First-principles data

- KGeOsO5 in C2/c: DFT (r2SCAN) largest local moment 0.88 μB, magnetisation μ0M 0.22 T
- lithium chromium sulfide (LiCrS2) in P-3m1, no. 164: DFT-PBEsol largest local moment 2.43 μB, magnetisation μ0M 0.00 T, E(lowest non-FM order) − E(FM) -71 meV per magnetic atom; vs experimental value: ordered moment = 2.26 μB (powder, for Cr, neutron diffraction)
- MnFeTeO6 in Pc: r²SCAN+U largest local moment 3.97 μB, magnetisation μ0M 0.12 T, E(lowest non-FM order) − E(FM) -49.7 meV per magnetic atom
- Cs4Cr3Br2Cl10 in Cm, no. 8: DFT (r2SCAN) (remark: the magnetic order is undecided) largest local moment 3.40 μB, magnetisation μ0M 0.08 T, E(lowest non-FM order) − E(FM) -1 meV per magnetic atom
- nickel thorium oxide (NiThO3) in Pm-3m, no. 221: r²SCAN+U+rVV10 largest local moment 1.55 μB, magnetisation μ0M 0.00 T, E(lowest non-FM order) − E(FM) -262 meV per magnetic atom
- barium rhenium manganese hydride (Ba2ReMnH6) in Fm-3m, no. 225: DFT (r2SCAN) largest local moment 4.14 μB, magnetisation μ0M 0.00 T, E(lowest non-FM order) − E(FM) -67 meV per magnetic atom
- manganese zirconium nitride (Mn2Zr6N7) in P4/mmm, no. 123: DFT (r2SCAN) largest local moment 3.62 μB, magnetisation μ0M 0.00 T, magnitude of the spin polarisation of the Fermi-level density of states 0.0 %, E(lowest non-FM order) − E(FM) -25 meV per magnetic atom
- intermetallic EuIrGa in Pnma, no. 62: DFT (r2SCAN) largest local moment 6.70 μB, magnetisation μ0M 1.35 T, magnitude of the spin polarisation of the Fermi-level density of states 46 %, E(lowest non-FM order) − E(FM) 9 meV per magnetic atom